First-principles data

Cl2I3K [P21/m] was studied in r2SCAN, where its magnetic moment per atom equals 0.00 Bohr magnetons per atom. AcAl2Si2 [P-3m1] was studied in phonons alone in PBEsol, at 300 K, where its electron MFP at 300 K equals 10.2 nm. NaPb2SbTe4 [C2/m] was studied in r²SCAN, of the electrons alone, where its refractive index anisotropy (Δn) equals 1.084 and its refractive index n equals 4.690. pseudobrookite O5Sc2Ti was studied in r2SCAN, where its high-frequency relative permittivity equals 4.44, its minimum optical phonon frequency at q = 0 equals 102 cm⁻¹, its ω_max(Γ) with LO–TO splitting equals 860 cm⁻¹ and its mean wavenumber of the polar vibrational modes equals 231 cm⁻¹. BCoV [Pnma] was studied in r2SCAN (remark: the magnetic order is undecided), where its magnetic moment per atom equals 0.15 Bohr magnetons per atom. C2O5Ti [Imm2] was studied in r²SCAN+rVV10 (remark: without LO-TO splitting), where its ω_max(Γ) equals 1663 cm⁻¹. CaPd4Y3 [Im-3m] was studied in r2SCAN, where its cell volume per atom equals 21.4 Å3/atom. Within r2SCAN, Cs2NaBiCl6 [Fm-3m] is found to have a high-frequency relative permittivity of 2.97. Within r²SCAN+rVV10, Hf4TiN5 [R-3m] is found to have a density ρ of 12.42 g/cm^3, a decomposition energy (negative if stable) of 44 meV/atom, an E_coh of 7.53 eV/atom and a total DOS at the Fermi energy of 0.33 per eV per atom. Within r²SCAN+rVV10, Bi3O2S3 [I4/mmm] is found to have an electron effective mass for density of states calculations of 1.14 m0, an effective electron mass m_n* in the direction of lowest mass of 0.16 m0, an energy of the next band above the CBM at the same k-point, relative to the CBM of 0.14 eV, a hole DOS mass of 2.19 m0, a minimum eigenvalue of the hole effective-mass tensor of 0.72 m0 and an energy separation between the highest and second-highest valence bands at the VBM k-point of 0.21 eV. Within r2SCAN, Al2BeS4 [I-4] is found to have a cell volume per atom of 19.1 Å3/atom. Within r²SCAN with independent particles and HSE06's gap, at 589 nm, F8Hg3MoO2Ti [P1] is found to have a refractive-index anisotropy Δn at 589 nm (when below the direct energy gap) of 0.672 and an index of refraction at λ = 589 nm (if hν is below the direct bandgap) of 2.08. Within r²SCAN+rVV10, ClITl2 [R-3m] is found to have a cell volume per atom of 36.5 Å3/atom. Within r²SCAN+rVV10, Br4GeSn [Pnna] is found to have a cell volume per atom of 33.6 Å3/atom. rucklidgeite (Bi2PbTe4) was studied in r²SCAN+rVV10, where its ε(0) equals 88.8. Within HSE06, In2O3 [P-3m1] is found to have a cell volume per atom of 12.4 Å3/atom. In experiments on In2O3 (R-3c), the volume is 12.61 Å³/atom (diffraction). alpha-Ga2O3 was studied in r2SCAN, where its electron band mass equals 0.26 m0. When Ga2O3 (alpha (corundum, rhombohedral), R-3c) is measured, the electron mass is 0.297 m_e (film, in the basal plane, infrared ellipsometry). Within DD-r²SCANH with spin-orbit coupling, GeHPO3·H2O [P1] is found to have a calculated energy gap of 7.23 eV. Within r2SCAN, LaPO4 [P6422] is found to have a density ρ of 3.97 g/cm^3, a decomposition energy (negative if stable) of 36 meV/atom and an E_coh of 6.38 eV/atom. In experiments on LaPO4 (monazite, P21/c), the density is 5.08 g/cm³ (calculated from cell). Within r2SCAN, MoTc2Ti [Fm-3m] is found to have a photon-energy span of the hyperbolic band of 0.00 eV, a C* of 3, a color coordinate L* of 82, a CIE a* of 3, a CIE 1976 colour parameter b* of -1 and a minimum plasma frequency over polarization directions of 4.18 eV. AgAl3Ca2 [R-3m] was studied in r2SCAN, where its formation energy equals -0.35 eV/atom. CNNbO3 [P1] was studied in r²SCAN+rVV10, where its density ρ equals 3.15 g/cm^3 and its E_coh equals 5.81 eV/atom. Within r2SCAN, CoPS [P2/m] is found to have a formation energy of -0.48 eV/atom. Within HSE06, GeO4Ti [P2/c] is found to have a calculated lowest direct bandgap of 4.25 eV. F6PbRb2 [P-3m1] was studied in r²SCAN+rVV10, where its density ρ equals 5.39 g/cm^3, its decomposition energy (negative if stable) equals -58 meV/atom and its E_coh equals 3.80 eV/atom. Cd2SiTe4 [I-4] was studied in at 0 K, r²SCAN+rVV10, where its largest linear electro-optic coefficient at constant strain equals 6.09 pm/V, its clamped n³r along the optimal direction equals 151.8 pm/V and its maximum ratio of clamped n³r to the dielectric constant in the field direction equals 13.41 pm/V. BaBiHg2 [Fm-3m] was studied in r²SCAN+rVV10, where its formation energy equals -0.58 eV/atom. Al3ClO12Si3Tl4 [P-43n] was studied in r2SCAN, where its magnetic moment per atom equals 0.00 Bohr magnetons per atom. Li2NiN [P6/mmm] was studied in PBEsol, where its magnetic moment per atom equals 0.00 Bohr magnetons per atom. Within derived from HSE06 and from r²SCAN's bands with HSE06's correction to the gap (with spin-orbit coupling), BeGeHgSe4 [I-4] is found to have a calculated band gap including spin-orbit coupling of 1.63 eV. Within PET-OMat, anharmonic (SCPH), on a structure that the potential relaxed and DFT didn't, Cl4LiPr [P-6] (temperature: 300) is found to have a lowest static phonon frequency in the supercell at 300 K (SCPH, machine-learned potential) of -64 cm⁻¹, a lowest static phonon frequency among unit-cell-doubling modes at 300 K from SCPH using a machine-learning interatomic potential of -64 cm⁻¹, a static-limit frequency of the softest q = 0 optical phonon (if polar) at 300 K from SCPH with a machine-learned force field of -49 cm⁻¹, a lattice anharmonicity σ for thermal plus zero-point displacements at 300 K by SCPH with a machine-learning force field of 0.54 and a degree of anharmonicity σ at 300 K from SCPH with a machine-learning interatomic potential, neglecting zero-point vibrations of 0.51. Within GW (G0W0@r²SCAN), Ga4S3Se [R3m] (start: r²SCAN) is found to have a calculated energy gap of 2.72 eV.